Formula; Symmetry; Case; lab value; Theory; Atomic volume [Å³ per atom]
Na2Zn2GeSn; P-6m2; -; -; SCAN+rVV10; 20
CuCeOSe; #129; -; -; MACE-MPA-0 (machine-learned potential); 18
t-ZrO2; -; -; volume 11.13 Å³/atom (diffraction); TM; 11
Ag4Pt4Pd; #139; -; -; MACE-MPA-0 (machine-learned potential); 16
Al2Cs2P2S; #12; (001) plane strained biaxially by -1%; -; DFT-PBEsol; 27
ZnPb2S3; Immm; -; -; MACE-MPA-0 (machine-learned potential); 23
LaY2Ga; P4/mmm; -; -; DFT-r2SCAN; 29
K3GeSe3; #12; (010) plane strained biaxially by -1.2%; -; PET-MAD-S 1.6+D3(BJ) (machine-learned potential); 30